r2SCAN run on HfTaWC3 (P6_3mc) finished: formation energy = -0.6 eV atom⁻¹
r2SCAN+rVV10 run on CoZn3 (I4/mmm) finished: maximum on-site magnetic moment = 1.34 Bohr magnetons, saturation magnetization = 0.00 T, magnitude of the spin polarisation of the Fermi-level density of states = 0.00 %, energy advantage of parallel spin alignment over the best alternative arrangement = -10 meV per magnetic atom
r2SCAN run on YPd2 (Fd-3m), (100) surface finished: vacuum work function = 3.5 eV
r2SCAN run on ordered Hf0.5Ti0.5Ir (P4/mmm) finished: D_calc = 15.74 g/cc, energy relative to competing phases = 94 meV/atom, cohesive energy (E_coh) = 7.25 eV atom⁻¹, total DOS at the Fermi energy = 0.88 per eV per atom
r2SCAN run on PoO2 (Fm-3m) finished: formation energy = -1.0 eV atom⁻¹ [expt.: formation enthalpy -60 kcal/mol (298 K)]
r2SCAN+rVV10 run on Si2O3Cl2 (R-3) finished: compression modulus = 9 GPa
PBEsol run on perovskite KZnF3 (Pm-3m) finished: compression modulus = 80 GPa [expt.: bulk modulus 77.6 GPa (from measured elastic constants)]
r2SCAN+rVV10 run on Ca2AsI (R-3m) finished: compression modulus = 36 GPa